Calculated properties

DFT (r2SCAN) gives a neutral tin vacancy defect in BaSrZn2Sn2 [P-3m1] (periodic cell with 24 atoms) a mean outward shift of the defect site's first shell of neighbours of 0.022 Å and a largest shift of a host atom of 0.063 Å.
SCAN+rVV10 predicts that a neutral nickel vacancy defect (4-fold site) in AgNi5Te8 [I-4m2] (periodic cell with 28 atoms) has a density of states within about 0.4 eV of the Fermi level of 0.592 states/eV per atom.
DFT (r2SCAN) gives a neutral aluminum vacancy defect (site 1 of 2) in Co2NiCuAl4 [Amm2] (periodic cell with 32 atoms) a mean outward shift of the defect site's first shell of neighbours of -0.186 Å and a largest shift of a host atom of 2.281 Å.
DFT (r2SCAN) predicts that Ca substituting for Mg in antifluorite Mg2Ge [Fm-3m] (1 in 16) has a lattice constant a of 6.422 Å, a mean distance from the doped site to its 4 nearest neighbours of 2.842 Å and a change in volume per atom of 2.685 %.
DFT-PBEsol predicts that titanium-site ruthenium in tetragonal SrTiO3 (substitution level 1/8) (remark: doubtful) has a calculated widest gap near the Fermi level of 0.547 eV. When undoped SrTiO3 (perovskite, I4/mcm) is measured, the band gap is 3.26 eV (single crystal, 3 K, optical absorption).
mBEEF gives Al5GaPAs2Sb3 [Cm] (remark: doubtful: it includes the strain energy of another functional's geometry) an energy of mixing from Ga6PAs2Sb3 and Al6PAs2Sb3 in the Cm structure of 9.747 meV/atom.
r2SCAN+SOC predicts that La3AuAg3 [Imm2] (remark: doubtful: it includes the strain energy of another functional's geometry) has an energy of formation of -0.43 eV/atom.
rVV10 predicts that a neutral Se vacancy in TiSnS2Se2 [P-3m1] (54-atom cell) (remark: doubtful: the moment doesn't fit the electron count, so bands are partly filled on this k-mesh) has a net spin moment of the cell of 0.907 μB and a largest spin moment on one atom of 0.073 μB.
DFT-PBEsol predicts that Li3WO3F3 [R3] has an energy of formation of -2.61 eV/atom.
hybrid DFT (HSE06) predicts that a (110)-oriented surface of TiNi2Sn [Fm-3m] (4.3 Å thick film) has a density of states within about 0.2 eV of the Fermi level of 0.577 states/eV per atom.
r2SCAN+D3(BJ) gives neutral interstitial oxygen in ZrSnS4 [C2/m] (periodic cell with 36 atoms) a largest shift of a host atom of 0.575 Å.
DFT-PBEsol gives Cd2Zn3TeSSe3 [Pm] a density of 5.427 g/cm³, a mean distance to the nearest neighbour of 2.463 Å, a lattice constant a of 7.121 Å, a lattice constant b of 4.136 Å, a lattice constant c of 17.14 Å and a β of the conventional cell of 97.71 °.
N12-SX predicts that a (010)-oriented surface of KNaC2 [Pnma] (13.6 Å thick film) has a calculated band gap of 4.42 eV.
DFT (r2SCAN) predicts that a neutral copper vacancy defect (site 2 of 2) in TiCu3S4 [I-42m] (periodic cell with 32 atoms) has a mean outward shift of the defect site's first shell of neighbours of 0.020 Å and a largest shift of a host atom of 0.068 Å.
DFT (r2SCAN) gives a (010)-oriented surface of CoNi2Se4 [C2/m] (9.0 Å thick film) a mean distance to the nearest neighbour of 2.302 Å, a distance between the film's outermost nuclei of 7.527 Å and a shortest distance between two atoms of 2.227 Å.
hybrid DFT (HSE06) predicts that Zr5GaSn2 [I4/mcm] has a calculated band gap of 0.00 eV.
PET-OMat-S (machine-learned potential) gives Mo3Ge2Si4 [I4/mmm] a shear modulus (Hill average) of 147.8 GPa, a Young's modulus (Hill average) of 350.2 GPa, an elastic constant C11 of 340.4 GPa, an elastic constant C12 of 112.0 GPa, an elastic constant C13 of 88.60 GPa and an elastic constant C33 of 408.0 GPa.
DD-PBE0 predicts that MgVO3 [Cmcm] has a net moment of 0.20 μB/atom.
MACE-MPA-0 (machine-learned potential) predicts that CoNiSi [Pnma] has a shear modulus (Hill average) of 85.78 GPa, a Young's modulus (Hill average) of 226.6 GPa, a Poisson's ratio (Hill average) of 0.321, a longitudinal speed of sound in a polycrystal of 6.563 km/s, a transverse speed of sound in a polycrystal of 3.370 km/s and an elastic Debye temperature of 510.3 K.
DFT (LDA) predicts that Hf4SnGe [P4/mcc] has a density of states within about 0.4 eV of the Fermi level of 0.509 states/eV per atom.
MACE-MPA-0+D3(BJ) (machine-learned potential) gives a neutral tantalum interstitial in TiTa3O6 [R-3] (40 atoms per supercell, pure elements as reference) a defect formation energy of 2.94 eV.
r2SCAN+D3(BJ) gives a (0001)-oriented surface of CaSn2Bi2 [R-3m] (8.9 Å thick film) (remark: doubtful: it includes the strain energy of another functional's geometry) a surface energy of 0.37 J/m2.
hybrid DFT (HSE06) predicts that a neutral manganese-on-germanium antisite in a sheet of Mn2GeI6 (periodic cell with 36 atoms) (remark: not the ground state) has a calculated widest gap near the Fermi level of 3.628 eV, a calculated gap between filled and empty levels of 3.628 eV, a net spin moment of the cell of 45 μB and a largest spin moment on one atom of 4.720 μB.
MACE-MPA-0 (machine-learned potential) predicts that scandium-site niobium (next to 12 Al, 1 La and 3 Sc) in LaSc3Al8 [P3m1] (substitution level 1/9) has a substitution energy of 0.88 eV.